Calculated properties

## rhombohedral Ni3S2, substitutional chlorine impurity at the sulfur site, under -3% of biaxial strain in the (0001) plane, 25% Cl
DFT-LDA results
density of states within about 0.4 eV of the Fermi level: 0.546 states/eV per atom

## Mg3Zn2CdTe6 [P31m]
DFT (PBEsol) results
longitudinal speed of sound in a polycrystal: 3.558 km/s
transverse speed of sound in a polycrystal: 1.743 km/s
elastic Debye temperature: 184.4 K

## Ga2AlP2As [Cm], (010)-oriented surface, 5.9 Å film
revPBE+D3(BJ) results
electron affinity: 4.78 eV

## ReW2MoTe8 [Pm]
PET-OMat-S (machine-learned potential) results
remark: doubtful: it includes the strain energy of another functional's geometry
formation energy: -0.10 eV/atom

## Cu2InAlO4 [P-3m1], (10-10)-oriented surface, 5.3 Å film
DFT (PBEsol) results
electron affinity: 4.33 eV

## RhNiAs [P4/nmm], (100)-oriented surface, 8.9 Å film
r2SCAN meta-GGA results
work function: 4.91 eV

## WTi3O8 [Cmmm]
DFT (PBE) results
remark: doubtful
density of states within about 0.4 eV of the Fermi level: 0.497 states/eV per atom
spin polarisation near the Fermi level: 16.98 %

## ZrSiTe [P4/nmm], (100)-oriented surface, 7.4 Å film
rSCAN results
work function: 4.56 eV

## Ba2OS [R-3m], (11-20)-oriented surface, 8.3 Å film
WC results
calculated band gap: 2.37 eV

## 4H-BaRuO3 [P63/mmc], neutral Ru vacancy, 40-atom cell
r2SCAN meta-GGA results
remark: doubtful
density of states within about 0.4 eV of the Fermi level: 0.595 states/eV per atom

## LaSc2RuO6 [R3]
DFT (PBEsol) results
lattice constant a: 5.444 Å
lattice constant c: 14.44 Å

## alpha-Bi2Se3, two-dimensional (2D) nanosheet, 1 layer
PBE+D3 results
calculated smallest direct gap: 1.309 eV
experiment: Bi2Se3 (tetradymite-type layered, R-3m): optical gap = 0.52 eV (few layers, film, 6 layers, optical absorption)